[EAM (force field)] FeAl (Pm-3m), +1% uniaxial strain along [001]: atomic volume = 13.5 Å³ per atom [experiment: unstrained FeAl (Pm-3m): volume 12.32 Å³/atom (diffraction)]
[WC] AlNbP2Cl2 (P2/m, No. 10): calculated VBM–CBM gap = 0.00 eV
[DFT-PBEsol] ilmenite-type LiNbO3 (R-3), +2.4% biaxial strain in the (0001) plane, other dimensions held: mean nearest-neighbor separation = 1.961 Å, shortest O–neighbor distance in the first coordination shell = 1.897 Å, maximum first-shell bond length around oxygen = 2.270 Å
[DFT-PBE] KTaO3 (Pm-3m), -4.5% uniaxial strain along [111], other dimensions held: energy difference ΔE with respect to the unstrained lattice = 28.89 meV/atom, axial stress under uniaxial loading (tensile positive) = -15.85 GPa
[DFT-PBE] LiCuF2 (P4/mmm, No. 123): a = 3.286 Å, c-axis lattice parameter = 4.111 Å, D_calc = 4.058 g/cm³, mean nearest-neighbor separation = 2.056 Å
[PET-OMAD-S+D3(BJ) (machine-learned potential)] Ga2Al3Sb5 (Imm2), -2.25% biaxial strain in the (100) plane, other dimensions held: energy difference ΔE with respect to the unstrained lattice = 12.09 meV/atom, mean in-plane stress σ∥ (positive = tensile) = -3.201 GPa
[DFT-r2SCAN] TiN (Fm-3m, No. 225), cell parameters taken from VN: DOS near EF (about ±0.2 eV) = 0.356 states/eV per atom, average electron speed at the Fermi level = 8.121 10⁵ m/s
[GFN1-xTB (tight binding)] GeC (P3m1, No. 156), -1.5% (0001) biaxial strain: hole conductivity effective mass (directional harmonic mean) = 0.592 m_e, energy difference ΔE with respect to the unstrained lattice = 6.900 meV/atom, mean in-plane stress σ∥ (positive = tensile) = -6.088 GPa
[GFN1-xTB (tight binding)] SiSn (Pmma), +0.75% biaxial strain in the (001) plane (remark: without LO-TO splitting): ω_max(Γ) = 455 cm⁻¹
[DFT-PBEsol] Au2PdAg (F-43m, No. 216): atomic volume = 16.3 Å³ per atom
[PET-OMat-S (machine-learned potential)] Ta2Nb3P5 (P-6m2, No. 187): atomic volume = 16.1 Å³ per atom
[MACE-MPA-0 (machine-learned potential)] InGaN2 (P-4m2, No. 115): elastic stiffness c44 = 78.93 GPa, isotropic Poisson ratio (VRH) = 0.292, empirically estimated Vickers hardness = 8.812 GPa, longitudinal sound speed in the polycrystalline material = 5.566 km/s, S-wave velocity of the polycrystalline material = 3.015 km/s, elastic-constant Debye temperature TD = 418.2 K
[DFT-PBEsol] dhcp Ag: DOS near EF (about ±0.2 eV) = 0.274 states/eV per atom, average electron speed at the Fermi level = 13.48 10⁵ m/s
[rSCAN] Pb2LaPS6 (C2/m, No. 12) (remark: doubtful: it includes the strain energy of another functional's geometry): E_form = -0.71 eV/atom
[CHGNet 0.3.0 (machine-learned potential)] Mg6CdZnSe8 (Cmmm), -0.5% biaxial strain in the (100) plane: atomic volume = 20.9 Å³ per atom
[DFT (LDA)] SnNbGe2 (P-4m2, No. 115): DOS near EF (about ±0.2 eV) = 0.763 states/eV per atom, average electron speed at the Fermi level = 3.518 10⁵ m/s
[SevenNet-l3i5 (machine-learned potential)] Li2TaNbO6 (R-3, No. 148), ε_[0001] = +1.5%, uniaxial: atomic volume = 11.1 Å³ per atom
[rVV10] WMo3S2Se6 (P3m1, No. 156): calculated lowest direct bandgap = 0.671 eV
[SCAN] BaYAgCuO5 (P4mm, No. 99), +0.5% (001) biaxial strain (remark: doubtful): DOS near EF (about ±0.2 eV) = 0.287 states/eV per atom
[revPBE+D3] Sr2CaO3 (P-3m1): elastic stiffness c13 = 52.64 GPa, elastic stiffness c33 = 170.9 GPa, elastic stiffness c44 = 68.64 GPa, isotropic Poisson ratio (VRH) = 0.220, longitudinal sound speed in the polycrystalline material = 6.231 km/s, S-wave velocity of the polycrystalline material = 3.732 km/s
[PET-MAD-S 1.6 (machine-learned potential)] Ta4Nb4SiCN4 (C222, No. 21), -1.5% (001) biaxial strain: atomic volume = 12.9 Å³ per atom
[DFT-PBE] Fe5NiO8 (R-3m, No. 166), +0.5% (0001) biaxial strain (remark: not the ground state): DOS spin polarization near EF = -17.03 %, highest spin magnetic moment among all atomic sites = 3.763 μ_B, mean in-plane stress σ∥ (positive = tensile) = 1.629 GPa
[SevenNet-l3i5 (machine-learned potential)] HfZrO4 (I4_1/a, No. 88): relative energy vs. the P21/c polymorph = 9.66 meV/atom
[PBE0@PBE] TaNbO5 (Pm, No. 6): calculated lowest direct bandgap = 4.915 eV